Computed values

With r2SCAN, we obtain for GaAl5P3As3 in P3m1 (+1% biaxial strain in the (0001) plane) a lowest optical phonon at the zone centre (negative if imaginary) of 52.47 cm⁻¹, a mean electronic relative permittivity of 8.206 and a long-wavelength refractive index (mean over directions) of 2.865.

Calculations on RuNiAl2 in P4/mmm (-1.5% uniaxial strain along [100], other dimensions held) with PET-OMat-S (machine-learned potential) yield a lowest optical phonon at the zone centre (negative if imaginary) of 166.3 cm⁻¹.

With PBEsol, we obtain for TiO2 in P3221 (on the lattice of SnO2) a calculated smallest direct gap of 3.673 eV. In experiments on unstrained TiO2 (anatase, I41/amd), the smallest direct gap is 3.98 eV (experiment quoted from earlier work).

Calculations on orthorhombic SnGeSSe in Pmc2₁, #26 (under biaxial strain of +2% in the (001) plane) with rev-vdW-DF2 yield an electron effective mass of 0.28 electron masses.

With revPBE+D3(BJ), we obtain for a 2D form of indium monosulfide (InS) (remark: without LO-TO splitting) a highest zone-center phonon of 293 cm⁻¹.

Calculations on hexagonal PdRuSi in P-62m, #189 with PET-OMat-S (machine-learned potential) yield a bulk modulus of 200 GPa.

With LAK, we obtain for Hf2TiTaO8 in P2/m a density of states within about 0.4 eV of the Fermi level of 0.257 states/eV per atom, a spin polarisation near the Fermi level of 65.76 % and a largest spin moment on one atom of 0.522 μB.

With rev-vdW-DF2, we obtain for trigonal Nb₄Pb₄C₅Ge₃ in P3m1, #156 a volume of 19.8 Å³ per atom.

Calculations on hexagonal KBa₆Sc in P-6m2, #187 with PBE yield a formation energy of 0.23 eV per atom.

With r2SCAN, we obtain for orthorhombic cesium tetrabromozincate (Cs₂ZnBr₄) in Pnma, #62 (+1.5% [010] uniaxial strain) an electron effective mass of 0.38 electron masses.

Calculations on orthorhombic MnFe₂Co₂Ni₇ in Pmmm, #47 (under biaxial strain of -2% in the (001) plane) with PBE yield a longest distance from Fe to its first shell of neighbours of 2.532 Å and a strain normal to the (001) plane of 2.367 %.

Calculations on monoclinic Pt₂PdNiSi₄ in Pm, #6 (under biaxial strain of +1% in the (100) plane) with PBEsol yield a longest distance from Si to its first shell of neighbours of 2.719 Å and a strain normal to the (100) plane of -0.846 %.

With PBE+U, we obtain for orthorhombic Mg₂Fe₉ZnO₁₆ in C222, #21 a largest spin moment on one atom of 4.300 μB.

Calculations on PtNiSi in F-43m (at 10 GPa) with AM05 yield a density of states within about 0.2 eV of the Fermi level of 0.564 states/eV per atom and a mean Fermi velocity of 7.061 10⁵ m/s.

Calculations on monoclinic Na₅LiF₆ in C2/m, #12 (-1.5% [100] uniaxial strain) with HSE06@PBE yield a calculated smallest direct gap of 8.506 eV.

Calculations on rhombohedral InBSb₂ in R3m, #160 with PBE yield a lattice constant a of 4.158 Å, a lattice constant c of 21.48 Å, a density of 5.717 g/cm³ and a mean distance to the nearest neighbour of 2.456 Å.